Calculated properties

## CdHgSSe (R3m)
PET-OMAD-S (machine-learned potential) results
volume: 26.7 Å³ per atom

## SnSb$_{2}$Te$_{4}$, sheet, bilayer, one layer rotated by 180°, Te directly above Sb
HSE06@PBE results
calculated smallest direct gap: 0.592 eV

## FeCoPtNi (Pmmm)
PET-OMat-S (machine-learned potential) results
shear modulus (Hill average): 96.53 GPa
Young's modulus (Hill average): 245.3 GPa
highest zone-centre vibration of the computed cell: 239.5 cm⁻¹
Poisson's ratio (Hill average): 0.271
longitudinal speed of sound in a polycrystal: 4.988 km/s
transverse speed of sound in a polycrystal: 2.796 km/s

## Sb2SSeTe, free-standing 2D crystal, bilayer, parallel stacking, Te over S
PET-OMAD-S+D3(BJ) (machine-learned potential) results
binding energy of the two layers: 0.412 J/m²

## tetragonal ordered InNa$_{0.5}$Li$_{0.5}$O (P4/mmm), periodic 1/1 multilayer
DFT (PBE) results
formation energy: -0.97 eV per atom

## WSSe, sheet, bilayer, 0° twist, S atop Se
PBE+D3(BJ) results
remark: doubtful
electron affinity: 3.27 eV

## trigonal ordered Mg$_{0.5}$Hg$_{0.5}$O (P3m1)
r2SCAN meta-GGA results
volume: 14.4 Å³ per atom

## PbI$_{2}$, sheet, 2L, θ = 180°, I aligned over a deeper I atom
SCAN results
electron affinity: 3.87 eV

## silver subfluoride (Ag$_{2}$F)
AM05 results
volume: 14.8 Å³ per atom
experiment: volume = 14.56 Å³/atom (diffraction)

## monoclinic PdPt$_{3}$Si$_{4}$ (Pm)
DFT (PBEsol) results
density of states within about 0.4 eV of the Fermi level: 0.245 states/eV per atom

## MoSe$_{2}$, sheet, two monolayers in the same orientation, selenium above selenium
HSE06@PBE results
ionization potential: 5.35 eV

## cubic Nb$_{3}$In (Pm$\bar{3}$n)
LAK results
remark: doubtful: it includes the strain energy of another functional's geometry
formation energy: 0.02 eV per atom